DFT results

BaCl6Cs2Pb (space group P2_1/c) | r2SCAN+rVV10 | formation energy with respect to competing phases 46 meV atom⁻¹
Ta3NbMo2C2N4 (space group Pm) | r2SCAN | formation energy from the elements -0.9 eV atom⁻¹
O4SnZr (space group Cmmm), temperature: 300 | HSE06 | maximum directional lattice thermal conductivity κ_lat at room temperature (BTE with HSE06 force constants) 40.97 W/(m·K) | Tr(κL)/3 of the isotope-pure crystal at room temperature from the phonon Boltzmann equation with HSE06 31.22 W/(m·K) | Γ_4ph/Γ_total of heat-carrying modes (300 K, BTE, HSE06) 3.5 % | phonon mean free path at 50% cumulative lattice thermal conductivity at room temperature (BTE, HSE06) 64.0 nm | lattice contribution to the a-axis thermal conductivity at room temperature (HSE06 + BTE) 25.61 W/(m·K) | κph,b (300 K, HSE06 BTE) 24.41 W/(m·K)
BaPtBi (space group P-6m2) | r2SCAN+rVV10 | B0 57 GPa
AlGa2LaOP4Zn (space group P6_3mc) | HSE06 | calculated electronic band gap 1.8 eV
LuV(BO3)2 (space group R-3), temperature: 300, grain: 50 | HSE06 (remark: without scattering by spins) | maximum directional lattice thermal conductivity κ_lat at room temperature (BTE with HSE06 force constants) 11.19 W/(m·K) | Tr(κL)/3 of the isotope-pure crystal at room temperature from the phonon Boltzmann equation with HSE06 10.75 W/(m·K) | lattice contribution to the a-axis thermal conductivity at room temperature (HSE06 + BTE) 11.19 W/(m·K) | κph,b (300 K, HSE06 BTE) 11.19 W/(m·K) | phonon thermal conductivity along c at room temperature from Boltzmann transport calculations with the HSE06 hybrid functional 9.51 W/(m·K)
Ni9O10 (space group P-1) | r2SCAN+U | formation energy from the elements -1.1 eV atom⁻¹
AgAl4Ga4 (space group I4/mmm) | revTPSS | formation energy from the elements 0.0 eV atom⁻¹
CsBa2Ir (space group Cmcm) | r2SCAN | spin polarization P of the electric current (P < 0 for minority spin) 0.00 % | minimum directional plasma frequency 1.68 eV | plasma frequency maximized over polarization directions 2.33 eV | resistivity–mean free path product 37.9 10⁻¹⁶ Ω m² | resistivity × electron MFP, best axis 30.8 10⁻¹⁶ Ω m² | ρ × λ (worst-case axis) 59.5 10⁻¹⁶ Ω m²
Al2Cu12GeS16Zn (space group I-42m) | r2SCAN, for the best-conducting or the mean polarisation | first plasmon energy Ep (best-conducting or mean polarisation) 1.91 eV
In2Se3 (space group P-3m1) | r2SCAN+rVV10 | atomic volume 26 A^3/atom; vs experiment: In2Se3 (R-3m): volume 27.85 Å³/atom (diffraction)
SrGe3Si4 (space group R-3m) | r2SCAN, with independent particles | 365 nm k value of the film 2.36 | film RI at 365 nm 4.29
marcasite ruthenium diphosphide | HSE06 | calculated minimum direct energy gap 1.78 eV
Br2HgIIn2O2 (space group P-1) | r2SCAN+rVV10 with the gap of HSE06, with independent particles | 193 nm k value of the film 0.82 | film RI at 193 nm 1.77
Sc2RuAl (space group Fm-3m) | r2SCAN | ratio of the two largest principal plasma energies (smaller/larger) 1 | integrated solar absorptance A_sol of an optically flat surface 49 % | visible light transmittance of a film 10 nm thick 25 % | plasmonic quality factor −ε1/ε2 at 633 nm 0.00 | reflectance (633 nm) 44 % | reflectance difference between polarizations at 633 nm 0 points
monoclinic AgAsS2 | HSE06 | calculated electronic band gap 2.1 eV; vs experiment: band gap 1.95 eV (powder, diffuse reflectance absorption edge)